- tetragonal SrHfO3 [I4/mcm, #140], (001) plane strained biaxially by +3%: WC theoretical smallest valence-to-conduction band gap at the same k-point 3.983 eV [observed: SrHfO3 (Pnma): band gap 6.1 eV (film, spectroscopic ellipsometry)]